Relaxed structures from a DFT study of Nb on As's site in As2Te3 (C2/m)

They can include metastable forms and reference structures, such as a clean host or a free molecule. Learned potentials proposed many of the starting structures, and made any amorphous part.

A periodic cell (As19NbTe30, charge +2), relaxed in r2SCAN+rVV10 with forces of up to 0.16 eV/Å left:
50
Lattice="-0.8559 0 9.9521 7.3066 -10.0542 0.0239 7.3066 10.0542 0.0239" pbc="T T T"
Te 5.483 1.916 0.221
Te 5.482 -2.08 0.282
Te 5.386 6.096 0.334
Te 5.343 -6.145 0.41
Te 12.657 0.027 0.453
As 10.107 -3.858 1.305
As 2.981 -2.138 1.395
As 10.091 3.936 1.431
As 10.126 0.048 1.456
As 3.081 1.967 1.532
Te 7.326 -0.066 2.583
Te 7.324 4.019 2.615
Te 7.467 -4.12 2.771
Te 7.539 8.039 2.788
Te 7.653 -8.066 2.902
Te 3.596 -4.094 3.327
Te 10.852 -1.999 3.439
Te 3.807 -0.1 3.41
Te 10.747 2.013 3.455
Te 3.862 4.046 3.517
As 8.211 1.979 4.109
As 8.34 -2.033 4.168
As 8.427 6.008 4.247
As 1.329 -0.069 4.302
As 8.618 -6.096 4.42
As 4.984 2.375 5.325
As 5.287 6.186 5.743
As 5.392 -6.071 5.789
As 12.727 0.037 5.802
As 5.225 -2.06 5.949
Te 10.215 0.002 6.553
Te 2.73 1.95 6.627
Te 10.185 3.966 6.589
Te 10.105 -3.967 6.66
Te 2.641 -2.05 6.701
Te 6.26 4.077 6.989
Te 6.216 0.014 7.186
Te 6.349 -8.052 7.349
Te 6.332 -4.093 7.332
Te 6.318 8.107 7.342
Nb 3.727 -0.149 8.374
As 3.594 4.184 8.55
As 3.589 -4.294 8.606
As 10.926 -1.885 8.575
As 10.863 1.906 8.564
Te 8.349 -1.97 9.576
Te 8.328 1.931 9.557
Te 8.371 5.965 9.603
Te 8.449 -6.063 9.718
Te 1.336 0.068 9.677

A periodic cell (As19NbTe30, charge +1, atomic moments summing to 0.7 μB), relaxed in r2SCAN+rVV10 with forces of up to 0.15 eV/Å left:
50
Lattice="-0.8559 0 9.9521 7.3066 -10.0542 0.0239 7.3066 10.0542 0.0239" pbc="T T T"
Te 5.473 -2.027 0.284
Te 5.419 1.973 0.268
Te 5.366 -6.098 0.395
Te 5.362 6.088 0.374
Te 12.672 0.017 0.513
As 10.075 -3.847 1.357
As 2.977 -2.121 1.424
As 10.105 3.937 1.401
As 10.136 0.039 1.482
As 2.948 1.987 1.495
Te 7.314 -0.001 2.563
Te 7.433 -4.1 2.734
Te 7.373 4.051 2.654
Te 7.583 -8.046 2.94
Te 7.554 8.018 2.864
Te 3.661 -4.08 3.35
Te 3.767 -0.035 3.404
Te 10.78 -1.977 3.482
Te 10.755 2.021 3.471
Te 3.824 4.045 3.517
As 8.245 -1.989 4.148
As 8.218 2.003 4.131
As 1.313 -0.042 4.34
As 8.507 6.028 4.32
As 8.605 -6.08 4.417
As 4.939 2.267 5.392
As 5.217 -2.165 5.605
As 5.382 -6.121 5.794
As 5.285 6.121 5.774
As 12.731 -0.001 5.861
Te 2.746 -2.021 6.633
Te 10.225 0.004 6.603
Te 2.617 1.994 6.636
Te 10.176 3.949 6.631
Te 10.101 -3.937 6.678
Te 6.031 -0.059 7.018
Te 6.209 4.015 7.054
Te 6.299 -4.063 7.194
Te 6.343 -8.063 7.393
Te 6.332 8.055 7.371
Nb 3.648 -0.038 8.459
As 3.588 -4.231 8.551
As 10.945 -1.916 8.609
As 10.913 1.915 8.627
As 3.544 4.208 8.59
Te 8.368 -1.959 9.607
Te 8.357 1.957 9.581
Te 8.385 5.99 9.613
Te 8.369 -6.01 9.718
Te 1.18 0.041 9.713

A periodic cell (As19NbTe30), relaxed in r2SCAN+rVV10 with forces of up to 0.16 eV/Å left:
50
Lattice="-0.8559 0 9.9521 7.3066 -10.0542 0.0239 7.3066 10.0542 0.0239" pbc="T T T"
Te 5.412 1.971 0.247
Te 5.406 -1.971 0.256
Te 5.42 6.038 0.343
Te 5.416 -6.042 0.354
Te 12.64 -0.001 0.367
As 2.886 -1.99 1.302
As 2.894 2.001 1.295
As 10.119 -0.004 1.375
As 10.252 -4.154 1.508
As 10.251 4.152 1.525
Te 7.451 -8.051 2.715
Te 7.418 -4.055 2.659
Te 7.381 0.002 2.679
Te 7.421 4.055 2.675
Te 7.454 8.055 2.725
Te 3.697 0.003 3.345
Te 3.669 -3.989 3.373
Te 10.868 -2 3.417
Te 10.874 1.995 3.409
Te 3.668 3.99 3.368
As 8.447 -6.065 4.191
As 8.373 -2.02 4.168
As 1.222 0.005 4.153
As 8.38 2.016 4.174
As 8.452 6.067 4.203
As 5.277 -5.988 5.727
As 5.3 5.998 5.727
As 12.681 0.007 5.769
As 5.105 -1.442 6.078
As 5.087 1.391 6.057
Te 10.188 0 6.548
Te 10.112 -4.023 6.596
Te 2.61 -2.015 6.638
Te 2.615 2.018 6.643
Te 10.095 4.025 6.603
Te 6.234 -3.975 7.164
Te 6.237 3.977 7.151
Te 6.252 -8.017 7.265
Te 6.265 8.033 7.263
Te 6.794 0.003 7.945
Nb 3.936 -0.005 8.088
As 10.845 -1.987 8.517
As 10.836 1.983 8.516
As 3.674 -4.113 8.579
As 3.687 4.113 8.552
Te 1.376 0.001 9.476
Te 8.403 -6.029 9.619
Te 8.313 -2.088 9.606
Te 8.305 2.081 9.612
Te 8.398 6.03 9.629

A periodic cell (As19NbTe30, charge +1, atomic moments summing to 0.7 μB), relaxed in r2SCAN+rVV10 with forces of up to 0.15 eV/Å left:
50
Lattice="-0.8559 0 9.9521 7.3066 -10.0542 0.0239 7.3066 10.0542 0.0239" pbc="T T T"
Te 5.472 1.896 0.195
Te 5.468 -2.09 0.3
Te 5.375 6.052 0.338
Te 5.329 -6.146 0.426
Te 12.639 0.02 0.453
As 10.086 -3.917 1.3
As 2.93 -2.102 1.357
As 10.115 0.008 1.477
As 3.071 1.893 1.463
As 10.105 4.011 1.488
Te 7.353 -0.067 2.625
Te 7.347 4.03 2.598
Te 7.462 -4.135 2.785
Te 7.516 8.062 2.773
Te 7.638 -8.07 2.9
Te 3.61 -4.112 3.325
Te 10.862 -1.999 3.416
Te 3.815 -0.129 3.361
Te 10.768 1.998 3.45
Te 3.889 4.031 3.475
As 8.237 1.992 4.123
As 8.365 -2.046 4.189
As 8.428 6.027 4.217
As 1.346 -0.073 4.285
As 8.651 -6.102 4.393
As 5.074 2.406 5.327
As 5.229 6.197 5.719
As 5.416 -6.04 5.843
As 12.72 0.036 5.815
As 5.158 -1.888 6.162
Te 10.212 -0.006 6.569
Te 2.789 1.911 6.584
Te 10.201 3.969 6.596
Te 10.063 -3.974 6.657
Te 2.537 -2.072 6.66
Te 6.246 4.112 7.002
Te 6.338 0.289 7.188
Te 6.299 8.087 7.342
Te 6.347 -8.066 7.354
Te 6.304 -4.06 7.425
Nb 3.851 -0.221 8.247
As 3.574 4.137 8.543
As 3.614 -4.285 8.645
As 10.915 -1.919 8.599
As 10.812 1.908 8.56
Te 8.28 1.911 9.543
Te 8.354 -1.995 9.608
Te 1.36 0.008 9.613
Te 8.347 5.955 9.614
Te 8.415 -6.081 9.682

A periodic cell (As19NbTe30, charge +1, atomic moments summing to 0.6 μB), relaxed in r2SCAN+rVV10 with forces of up to 0.18 eV/Å left:
50
Lattice="-0.8559 0 9.9521 7.3066 -10.0542 0.0239 7.3066 10.0542 0.0239" pbc="T T T"
Te 5.42 -2 0.236
Te 5.425 2.003 0.231
Te 5.384 6.054 0.348
Te 5.379 -6.056 0.353
Te 12.614 -0.001 0.357
As 2.908 -1.956 1.314
As 2.915 1.964 1.306
As 10.113 -0.002 1.413
As 10.228 -4.177 1.538
As 10.225 4.179 1.546
Te 7.35 0 2.64
Te 7.478 -8.082 2.731
Te 7.388 -4.087 2.667
Te 7.389 4.084 2.68
Te 7.479 8.082 2.74
Te 3.748 -0.001 3.334
Te 3.665 -4.017 3.359
Te 10.817 -1.987 3.387
Te 10.817 1.978 3.378
Te 3.664 4.017 3.356
As 8.312 -2.021 4.147
As 8.437 -6.079 4.204
As 1.265 0.002 4.182
As 8.317 2.015 4.153
As 8.442 6.078 4.213
As 5.268 -5.979 5.724
As 5.281 5.983 5.724
As 12.721 0.004 5.772
As 5.194 -1.651 6.101
As 5.191 1.642 6.097
Te 10.216 -0.002 6.506
Te 10.103 -4.008 6.564
Te 2.685 -1.997 6.616
Te 2.684 2.002 6.616
Te 10.093 4.007 6.564
Te 6.229 -3.977 7.241
Te 6.232 3.972 7.234
Te 6.262 -8.003 7.273
Te 6.271 8.01 7.27
Te 6.896 0.001 7.949
Nb 4.032 0.001 8.091
As 10.818 -1.965 8.495
As 10.812 1.962 8.489
As 3.61 -4.129 8.601
As 3.612 4.135 8.583
Te 1.447 0 9.452
Te 8.376 -6.047 9.641
Te 8.261 -2.079 9.565
Te 8.255 2.068 9.569
Te 8.372 6.046 9.649

A periodic cell (As39NbTe60, charge -4), relaxed in r2SCAN+rVV10:
100
Lattice="-14.6132 0 -0.0479 -6.4507 10.0542 -9.9761 -6.4507 -10.0542 -9.9761" pbc="T T T"
Te -14.801 0.006 -19.613
As -17.348 0.009 -18.528
Te -12.664 -2.091 -17.096
Te -19.92 0.015 -17.06
Te -12.679 2.102 -17.119
Te -23.839 0.004 -16.694
Te -16.416 -2.004 -16.609
Te -16.412 2.02 -16.611
As -11.548 -4.059 -15.602
As -18.837 2.037 -15.554
As -11.586 4.049 -15.613
As -18.836 -1.995 -15.54
As -11.573 -0.037 -15.524
As -15.149 -4.062 -14.403
As -15.004 -0.006 -14.421
As -15.191 4.05 -14.429
As -22.41 -1.343 -13.909
As -22.387 1.306 -13.928
Te -10.201 -6.041 -13.359
Te -10.51 -1.957 -13.36
Te -17.436 -0.002 -13.392
Te -17.573 -4.039 -13.333
Te -10.511 1.965 -13.306
Te -17.597 4.05 -13.344
Te -10.199 6.053 -13.35
Te -14.02 -6.044 -12.905
Te -21.312 -4.127 -12.889
Te -14.044 -2.045 -12.861
Te -14.052 2.062 -12.892
Te -21.324 4.085 -12.903
Te -14.024 6.031 -12.911
Te -20.572 0.011 -12.432
Nb -8.899 -0.002 -11.978
As -9.224 4.016 -11.571
As -9.199 -4.049 -11.536
As -9.316 -8.063 -11.389
As -16.645 -6.079 -11.389
As -16.585 -2.062 -11.437
As -16.585 2.04 -11.434
As -16.638 6.052 -11.392
As -9.299 8.017 -11.383
Te -11.51 0.011 -10.538
Te -11.849 -8.026 -10.31
Te -19.17 -6.009 -10.329
Te -11.825 -4.008 -10.348
Te -19.143 -2.081 -10.28
Te -19.132 2.09 -10.263
Te -11.823 4.023 -10.336
Te -19.164 6.003 -10.32
Te -11.837 8.023 -10.303
Te -8.274 -1.941 -9.88
Te -8.271 1.955 -9.9
Te -15.678 -8.064 -9.655
Te -8.357 -5.989 -9.695
Te -15.605 -4.056 -9.671
Te -15.611 0.003 -9.728
Te -15.595 4.057 -9.678
Te -8.342 5.996 -9.684
Te -15.678 8.054 -9.663
As -10.784 -1.964 -8.772
As -10.773 1.991 -8.779
As -18.163 0.009 -8.676
As -18.26 -8.038 -8.558
As -10.886 -5.951 -8.606
As -18.116 -4.048 -8.552
As -18.105 4.065 -8.553
As -10.863 5.981 -8.595
As -18.24 8.05 -8.565
Te -6.179 -3.98 -7.17
Te -13.481 -1.976 -7.21
Te -6.206 0.015 -7.183
Te -13.461 2.007 -7.194
Te -6.155 3.985 -7.161
Te -13.487 -6.013 -7.107
Te -13.472 6.046 -7.102
Te -9.94 -4.003 -6.66
Te -17.271 -2.008 -6.675
Te -17.257 2.006 -6.672
Te -17.291 -6.104 -6.637
Te -9.897 0.003 -6.648
Te -9.917 4.021 -6.643
Te -17.264 6.103 -6.639
As -12.395 -3.96 -5.681
As -5.127 -1.984 -5.684
As -12.365 0.009 -5.716
As -5.1 1.998 -5.658
As -12.377 3.994 -5.674
As -15.88 -4.033 -4.401
As -8.666 -1.996 -4.418
As -15.919 -0.018 -4.388
As -8.667 1.976 -4.421
As -15.882 4.004 -4.404
Te -11.096 -2.007 -3.38
Te -11.094 2.009 -3.38
Te -3.763 -0.002 -3.341
Te -14.845 -1.999 -2.901
Te -7.571 -0.007 -2.895
Te -14.857 1.972 -2.908
As -10.207 -0.007 -1.401
Te -12.752 -0.001 -0.366

A periodic cell (As39NbTe60, charge -3, atomic moments summing to 0.6 μB), relaxed in r2SCAN+rVV10:
100
Lattice="-14.6132 0 -0.0479 -6.4507 10.0542 -9.9761 -6.4507 -10.0542 -9.9761" pbc="T T T"
Te -14.808 0.007 -19.628
As -17.352 0.005 -18.547
Te -12.663 -2.069 -17.117
Te -19.934 0.012 -17.061
Te -12.684 2.077 -17.141
Te -23.826 0.005 -16.71
Te -16.423 -2.004 -16.612
Te -16.417 2.015 -16.613
As -11.553 -4.056 -15.628
As -11.582 -0.027 -15.577
As -18.845 2.03 -15.561
As -11.612 4.057 -15.648
As -18.846 -1.997 -15.549
As -15.153 -4.059 -14.412
As -15.037 -0.005 -14.418
As -15.164 4.039 -14.43
As -22.47 1.295 -14.012
As -22.516 -1.414 -13.883
Te -10.219 -6.039 -13.365
Te -17.465 0.004 -13.384
Te -17.576 -4.035 -13.342
Te -10.539 -1.988 -13.348
Te -10.441 2.003 -13.293
Te -17.576 4.043 -13.346
Te -10.202 6.041 -13.347
Te -14.021 -6.043 -12.908
Te -21.339 -4.06 -12.869
Te -14.058 -2.04 -12.875
Te -14.024 2.044 -12.905
Te -21.338 4.021 -12.932
Te -14.024 6.031 -12.908
Te -20.655 0.093 -12.415
Nb -8.968 -0.031 -11.957
As -9.244 -4.066 -11.493
As -9.211 4.031 -11.505
As -9.324 -8.063 -11.406
As -16.645 -6.073 -11.407
As -16.602 -2.054 -11.443
As -16.59 2.037 -11.411
As -16.629 6.045 -11.411
As -9.308 8.023 -11.408
Te -11.564 -0.005 -10.499
Te -11.855 -8.03 -10.317
Te -19.175 -6.009 -10.35
Te -11.85 -4.021 -10.333
Te -19.159 -2.047 -10.303
Te -19.109 2.103 -10.262
Te -11.821 4.024 -10.34
Te -19.159 6 -10.329
Te -11.841 8.025 -10.313
Te -8.313 -1.951 -9.869
Te -8.302 1.931 -9.886
Te -15.678 -8.059 -9.667
Te -8.367 -5.999 -9.702
Te -15.62 -4.051 -9.687
Te -15.614 -0.007 -9.719
Te -15.584 4.064 -9.681
Te -8.339 6.008 -9.688
Te -15.674 8.055 -9.675
As -10.802 1.986 -8.752
As -10.815 -1.972 -8.736
As -18.155 0.005 -8.663
As -18.247 -8.04 -8.585
As -10.902 -5.971 -8.598
As -18.134 -4.044 -8.585
As -18.09 4.072 -8.553
As -10.87 5.992 -8.597
As -18.232 8.041 -8.597
Te -6.191 -3.982 -7.189
Te -13.484 -1.98 -7.203
Te -6.196 0.014 -7.188
Te -13.475 2.009 -7.195
Te -6.15 3.985 -7.182
Te -13.491 -6.018 -7.115
Te -13.473 6.046 -7.114
Te -17.308 -6.084 -6.658
Te -9.944 -4.009 -6.659
Te -17.277 -2.014 -6.686
Te -9.917 -0.001 -6.669
Te -17.252 2.01 -6.667
Te -9.924 4.015 -6.657
Te -17.262 6.114 -6.646
As -12.399 -3.968 -5.676
As -5.121 -1.992 -5.682
As -12.375 0.012 -5.713
As -5.099 2 -5.663
As -12.38 3.995 -5.678
As -15.888 -4.054 -4.397
As -8.659 -2.001 -4.419
As -15.917 -0.009 -4.402
As -8.66 1.986 -4.422
As -15.905 4.051 -4.407
Te -11.09 -2.008 -3.386
Te -3.762 -0.006 -3.359
Te -11.091 2.008 -3.39
Te -14.851 -2.004 -2.909
Te -7.566 -0.005 -2.902
Te -14.867 1.998 -2.918
As -10.198 -0.009 -1.42
Te -12.745 -0.005 -0.385

A periodic cell (As39NbTe60, charge -1, atomic moments summing to 0.6 μB), relaxed in r2SCAN+rVV10:
100
Lattice="-14.6132 0 -0.0479 -6.4507 10.0542 -9.9761 -6.4507 -10.0542 -9.9761" pbc="T T T"
Te -14.822 0.013 -19.637
As -17.361 0.003 -18.548
Te -12.668 -2.017 -17.15
Te -12.685 2.048 -17.158
Te -19.954 0.008 -17.049
Te -23.805 0.006 -16.724
Te -16.423 -1.995 -16.605
Te -16.427 2.008 -16.609
As -11.584 -4.03 -15.654
As -11.613 4.049 -15.658
As -18.848 -2.009 -15.557
As -11.597 0.007 -15.649
As -18.855 2.022 -15.553
As -15.122 -4.044 -14.4
As -15.032 -0.007 -14.37
As -15.113 4.03 -14.409
As -22.53 1.193 -14.092
As -22.485 -1.489 -13.874
Te -17.461 0.009 -13.354
Te -10.231 -6.016 -13.342
Te -17.546 -4.02 -13.341
Te -10.427 -2.006 -13.289
Te -17.537 4.035 -13.34
Te -10.18 6.027 -13.332
Te -10.298 2.016 -13.235
Te -14.018 -6.038 -12.899
Te -13.979 2.03 -12.874
Te -21.288 4.062 -12.913
Te -14.017 6.041 -12.904
Te -21.339 -4.039 -12.826
Te -14.012 -2.029 -12.849
Te -20.789 0.121 -12.212
Nb -9.009 -0.056 -11.86
As -9.347 -8.063 -11.412
As -16.624 -6.061 -11.421
As -9.261 -4.103 -11.398
As -16.604 -2.036 -11.407
As -16.582 2.035 -11.391
As -9.133 4.076 -11.431
As -16.596 6.051 -11.438
As -9.321 8.041 -11.424
Te -19.163 -6.011 -10.351
Te -11.602 -0.006 -10.427
Te -11.877 -8.035 -10.307
Te -11.857 -4.028 -10.292
Te -19.15 -2.041 -10.3
Te -19.104 2.121 -10.266
Te -11.802 4.034 -10.341
Te -19.145 6.022 -10.345
Te -11.85 8.03 -10.316
Te -8.348 -1.972 -9.789
Te -8.333 1.931 -9.804
Te -15.668 -8.053 -9.679
Te -8.369 -6.035 -9.682
Te -15.622 -4.05 -9.674
Te -15.619 0 -9.682
Te -15.577 4.072 -9.678
Te -8.322 6.053 -9.676
Te -15.659 8.069 -9.692
As -10.854 -1.986 -8.651
As -10.844 2.024 -8.695
As -18.221 8.055 -8.665
As -18.219 -8.038 -8.625
As -10.917 -6.015 -8.569
As -18.122 -4.082 -8.563
As -18.153 0.015 -8.626
As -10.87 6.021 -8.593
As -18.067 4.139 -8.543
Te -6.193 -4.004 -7.187
Te -13.478 -1.985 -7.166
Te -6.195 0.017 -7.175
Te -13.485 2.02 -7.165
Te -6.159 4.024 -7.192
Te -13.482 -6.026 -7.103
Te -13.467 6.048 -7.117
Te -17.304 -6.075 -6.663
Te -17.288 -2.006 -6.682
Te -17.262 2.029 -6.663
Te -9.945 -4.028 -6.641
Te -9.928 0.002 -6.649
Te -9.922 4.028 -6.648
Te -17.275 6.128 -6.645
As -5.12 -1.992 -5.664
As -12.382 0.021 -5.679
As -5.106 2.023 -5.659
As -12.375 4.006 -5.659
As -12.393 -3.978 -5.641
As -15.864 -4.04 -4.387
As -8.665 -1.998 -4.441
As -15.938 0.017 -4.413
As -8.663 2.002 -4.43
As -15.928 4.074 -4.395
Te -11.086 -2.006 -3.386
Te -3.785 0.001 -3.362
Te -11.091 2.022 -3.389
Te -14.864 -1.972 -2.914
Te -7.57 0 -2.914
Te -14.887 2.026 -2.918
As -10.167 0.002 -1.458
Te -12.727 0.008 -0.411

A periodic cell (As39NbTe60, charge +2), relaxed in r2SCAN+rVV10:
100
Lattice="-14.6132 0 -0.0479 -6.4507 10.0542 -9.9761 -6.4507 -10.0542 -9.9761" pbc="T T T"
Te -14.843 0.003 -19.595
As -17.382 0.002 -18.528
Te -12.673 -2.001 -17.062
Te -20.003 0.002 -17.091
Te -12.677 2.009 -17.064
Te -16.474 -2.016 -16.618
Te -23.759 0.003 -16.628
Te -16.479 2.018 -16.616
As -11.628 -4.044 -15.589
As -18.92 -2.007 -15.585
As -11.583 0.006 -15.552
As -18.927 2.015 -15.589
As -11.635 4.051 -15.593
As -22.465 -2.11 -14.526
As -22.474 2.11 -14.527
As -15.13 -0.003 -14.357
As -15.076 -4.018 -14.322
As -15.082 4.008 -14.32
Te -17.55 -4.02 -13.367
Te -17.581 -0.002 -13.354
Te -17.553 4.018 -13.361
Te -10.265 -6.056 -13.305
Te -10.209 -1.976 -13.296
Te -10.215 1.979 -13.292
Te -10.268 6.06 -13.303
Te -21.355 -4.061 -12.949
Te -21.489 0.001 -12.921
Te -21.359 4.061 -12.947
Te -14.04 -6.041 -12.84
Te -14.036 -1.99 -12.826
Te -14.04 1.981 -12.823
Te -14.043 6.034 -12.846
As -9.353 -8.093 -11.384
As -16.648 -6.035 -11.408
As -9.363 -4.146 -11.411
As -16.648 -1.999 -11.417
Nb -9.369 0 -11.403
As -16.651 2.002 -11.418
As -9.367 4.145 -11.415
As -16.647 6.029 -11.408
As -9.354 8.087 -11.381
Te -19.208 -2.003 -10.355
Te -19.21 2.008 -10.351
Te -11.899 -8.064 -10.321
Te -19.199 -6.034 -10.334
Te -11.884 -4.033 -10.308
Te -11.81 -0.001 -10.345
Te -11.888 4.034 -10.307
Te -19.198 6.029 -10.329
Te -11.899 8.062 -10.32
Te -15.689 -8.037 -9.676
Te -15.695 -3.999 -9.682
Te -8.374 -1.986 -9.742
Te -15.69 0 -9.675
Te -8.374 1.994 -9.747
Te -15.693 4.001 -9.682
Te -8.398 6.054 -9.651
Te -15.687 8.036 -9.676
Te -8.398 -6.052 -9.65
As -18.224 -8.039 -8.604
As -10.95 -6.091 -8.587
As -18.244 -3.976 -8.646
As -18.218 0.002 -8.608
As -18.243 3.978 -8.639
As -10.948 6.098 -8.583
As -18.223 8.039 -8.601
As -10.859 -2.111 -8.527
As -10.863 2.126 -8.527
Te -6.253 -4.021 -7.152
Te -6.28 0.005 -7.189
Te -13.556 -6.038 -7.129
Te -13.488 -2.018 -7.097
Te -13.485 2.023 -7.098
Te -6.25 4.024 -7.148
Te -13.55 6.044 -7.123
Te -17.359 -1.998 -6.668
Te -17.35 1.999 -6.665
Te -17.319 -6.019 -6.609
Te -10.052 -4.024 -6.637
Te -9.953 0 -6.584
Te -10.047 4.025 -6.64
Te -17.311 6.022 -6.609
As -5.219 -1.993 -5.667
As -5.206 1.996 -5.661
As -12.482 -4.048 -5.572
As -12.397 0.004 -5.572
As -12.472 4.055 -5.568
As -15.987 -3.975 -4.428
As -8.706 -2.003 -4.415
As -15.965 0 -4.405
As -8.698 1.99 -4.411
As -15.983 3.973 -4.431
Te -11.138 -2.017 -3.365
Te -11.133 2.014 -3.365
Te -3.807 0 -3.34
Te -14.898 -1.994 -2.888
Te -7.617 -0.007 -2.905
Te -14.897 1.994 -2.888
As -10.204 -0.005 -1.433
Te -12.741 -0.001 -0.333

A periodic cell (As39NbTe60), relaxed in r2SCAN+rVV10:
100
Lattice="-14.6132 0 -0.0479 -6.4507 10.0542 -9.9761 -6.4507 -10.0542 -9.9761" pbc="T T T"
Te -14.807 -0.013 -19.598
As -17.36 -0.03 -18.508
Te -12.623 -1.986 -17.061
Te -19.93 -0.021 -17.068
Te -12.596 2.032 -17.067
Te -16.425 -2.023 -16.601
Te -23.686 -0.036 -16.616
Te -16.405 1.998 -16.614
As -11.605 -4.067 -15.637
As -18.838 1.996 -15.566
As -11.573 4.062 -15.589
As -18.855 -2.04 -15.535
As -11.5 -0.009 -15.537
As -22.399 2.402 -14.573
As -15.112 -4.075 -14.396
As -15.06 4.011 -14.355
As -15.022 -0.013 -14.344
As -22.345 -1.849 -13.662
Te -17.482 -0.001 -13.365
Te -17.513 4.015 -13.352
Te -10.209 -6.059 -13.3
Te -17.544 -4.048 -13.348
Te -10.359 -1.994 -13.336
Te -10.077 1.929 -13.309
Te -10.249 6.059 -13.308
Te -21.299 4.229 -12.973
Te -14.003 -6.053 -12.882
Te -21.134 0.58 -12.868
Te -14.009 -2.039 -12.827
Te -13.963 2.004 -12.842
Te -13.998 6.022 -12.845
Te -21.278 -4.219 -12.633
Nb -8.929 -0.235 -11.752
As -16.593 -2.013 -11.452
As -9.355 -8.124 -11.368
As -16.614 -6.071 -11.385
As -16.599 2.033 -11.398
As -9.286 4.075 -11.385
As -16.615 6.047 -11.407
As -9.34 8.055 -11.357
As -9.314 -4.217 -11.326
Te -19.165 -1.978 -10.38
Te -11.554 -0.029 -10.438
Te -11.876 -8.076 -10.293
Te -19.139 -6.075 -10.297
Te -11.882 -4.065 -10.268
Te -19.129 2.04 -10.335
Te -11.804 3.989 -10.317
Te -19.145 6.04 -10.324
Te -11.859 8.016 -10.273
Te -8.318 1.888 -9.8
Te -15.615 -8.057 -9.66
Te -15.668 -4.01 -9.683
Te -8.314 -2.043 -9.713
Te -15.625 0 -9.684
Te -15.616 4.041 -9.668
Te -15.64 8.036 -9.66
Te -8.387 -6.085 -9.605
Te -8.344 6.031 -9.638
As -18.229 -3.951 -8.698
As -10.79 1.937 -8.653
As -10.847 -2.032 -8.606
As -18.15 0.048 -8.618
As -18.125 4.086 -8.564
As -18.17 8.048 -8.567
As -18.137 -8.09 -8.534
As -10.925 -6.072 -8.526
As -10.878 6.009 -8.528
Te -6.224 0.027 -7.184
Te -13.463 1.986 -7.162
Te -6.193 4.015 -7.191
Te -13.505 -6.051 -7.089
Te -6.213 -4.023 -7.111
Te -13.464 -2.012 -7.149
Te -13.473 6 -7.086
Te -17.315 -1.977 -6.68
Te -17.289 2.019 -6.658
Te -17.262 -5.965 -6.629
Te -9.974 -4.04 -6.621
Te -9.928 -0.023 -6.628
Te -9.908 4.001 -6.617
Te -17.294 6.045 -6.65
As -5.151 -1.984 -5.655
As -5.154 2.006 -5.669
As -12.416 -4.01 -5.601
As -12.387 0 -5.641
As -12.373 3.962 -5.622
As -15.97 -3.836 -4.435
As -8.643 -2.025 -4.394
As -15.951 0.037 -4.404
As -8.647 1.985 -4.407
As -15.884 4.021 -4.327
Te -11.083 -2.017 -3.357
Te -11.083 1.991 -3.367
Te -3.796 0.001 -3.331
Te -14.866 -1.933 -2.885
Te -7.554 -0.022 -2.887
Te -14.859 1.98 -2.873
As -10.153 -0.008 -1.416
Te -12.685 0.022 -0.313

A periodic cell (As39NbTe60, charge -2), relaxed in r2SCAN+rVV10:
100
Lattice="-14.6132 0 -0.0479 -6.4507 10.0542 -9.9761 -6.4507 -10.0542 -9.9761" pbc="T T T"
Te -14.846 0.019 -19.626
As -17.38 -0.018 -18.54
Te -12.727 2.076 -17.188
Te -12.701 -2.063 -17.132
Te -19.98 0 -17.059
Te -23.873 -0.012 -16.751
Te -16.451 -2.004 -16.601
Te -16.454 2.007 -16.611
As -11.584 -4.075 -15.655
As -11.659 4.052 -15.682
As -11.64 -0.037 -15.637
As -18.883 2.011 -15.56
As -18.88 -2.017 -15.54
As -15.18 -4.054 -14.425
As -15.062 -0.011 -14.393
As -15.099 4.019 -14.401
As -22.522 1.031 -14.248
As -22.535 -1.599 -13.811
Te -10.275 -6.036 -13.356
Te -17.611 -4.033 -13.364
Te -10.533 -2 -13.379
Te -17.502 0.025 -13.374
Te -10.192 2.007 -13.279
Te -17.532 4.021 -13.337
Te -10.164 6.004 -13.341
Te -14.053 -6.035 -12.907
Te -14.084 -2.05 -12.86
Te -13.965 2.008 -12.889
Te -21.272 4.094 -12.934
Te -14.014 6.038 -12.911
Te -21.366 -4.094 -12.786
Te -20.812 0.289 -12.34
Nb -9.011 -0.113 -11.92
As -16.656 -2.026 -11.459
As -9.068 4.066 -11.46
As -9.377 -8.07 -11.4
As -16.674 -6.059 -11.424
As -9.305 -4.117 -11.415
As -16.57 2.048 -11.366
As -16.608 6.042 -11.442
As -9.335 8.031 -11.409
Te -11.598 -0.027 -10.47
Te -19.21 -6.018 -10.369
Te -11.793 4.011 -10.377
Te -19.153 5.977 -10.359
Te -11.903 -8.053 -10.316
Te -11.904 -4.033 -10.299
Te -19.201 -1.991 -10.327
Te -11.868 8.014 -10.321
Te -19.061 2.124 -10.238
Te -8.361 -1.99 -9.82
Te -8.328 1.883 -9.838
Te -15.704 -8.044 -9.685
Te -8.41 -6.014 -9.672
Te -15.674 -4.04 -9.701
Te -15.626 -0.033 -9.699
Te -15.556 4.071 -9.663
Te -15.689 8.073 -9.682
Te -8.322 6.043 -9.64
As -10.827 2 -8.753
As -10.855 -2 -8.671
As -18.26 7.995 -8.666
As -18.266 -8.035 -8.616
As -10.957 -6.021 -8.566
As -18.18 -4.061 -8.603
As -18.151 -0.01 -8.625
As -10.879 5.981 -8.605
As -18.047 4.08 -8.535
Te -6.231 -4.001 -7.183
Te -13.497 -2.004 -7.165
Te -6.202 0.004 -7.166
Te -13.502 1.993 -7.195
Te -6.152 3.981 -7.21
Te -13.529 -6.034 -7.105
Te -13.498 6.034 -7.118
Te -17.349 -6.063 -6.69
Te -17.3 -2.035 -6.685
Te -9.938 4.012 -6.662
Te -9.965 -4.042 -6.648
Te -9.933 -0.012 -6.645
Te -17.243 2.016 -6.636
Te -17.276 6.13 -6.639
As -5.135 -2.015 -5.656
As -12.401 0.01 -5.684
As -5.108 2.001 -5.655
As -12.406 3.98 -5.677
As -12.418 -3.994 -5.636
As -8.682 -1.996 -4.459
As -15.836 -4.001 -4.381
As -15.943 0.019 -4.409
As -8.686 1.995 -4.442
As -15.959 4.069 -4.405
Te -11.107 -2.031 -3.393
Te -3.798 -0.02 -3.358
Te -11.126 2.003 -3.408
Te -14.864 -1.956 -2.889
Te -7.592 -0.005 -2.92
Te -14.902 2.029 -2.924
As -10.216 0 -1.445
Te -12.768 -0.01 -0.417
